DFT results

Crystal & Symmetry & System & Functional & Atomic volume [Å3/atom] & lab value \\
\hline
Pt2TiCaGe & I-4m2, No. 119 & - & PET-OMat-S (machine-learned potential) & 19.5 & - \\
Zn4HgTe5 & R3m, No. 160 & at p = 1 GPa & DFT (PBEsol) & 28.6 & - \\
Na3LiH4Te4 & P1 & - & DFT (PBEsol) & 27.8 & - \\
Ti3NbCN3 & P4/mmm & - & SevenNet-l3i5 (machine-learned potential) & 10.2 & - \\
ferroelectric orthorhombic HfO2 & - & - & vdW-DF3-opt2 & 11.1 & HfO2 (P21/c): volume = 11.53 Å³/atom (diffraction) \\
Ag2GeTe2S & Cmc21, No. 36 & - & PBE0 & 28.1 & - \\
Mg2SeTe & I-42d, No. 122 & - & DFT-LDA & 29.3 & - \\
ZnAg2SiO4 & I-42m, No. 121 & - & SevenNet-0 (machine-learned potential) & 13.4 & ZnAg2SiO4 (Pc): volume = 12.98 Å³/atom (diffraction) \\
Cd3SnSSe3 & R3m, No. 160 & at p = 1.5 GPa & HSE06 hybrid DFT & 22.8 & - \\
ZnCd4STe4 & R3m, No. 160 & -1% (11-20) biaxial strain & r2SCAN meta-GGA & 31.5 & - \\
Zn4SSe2Te & I-42m, No. 121 & -3% uniaxial deformation along [001] & r2SCAN0+SOC & 23.0 & - \\
ZrNi2Cd3 & P6/mmm & - & HSE06 hybrid DFT & 17.8 & - \\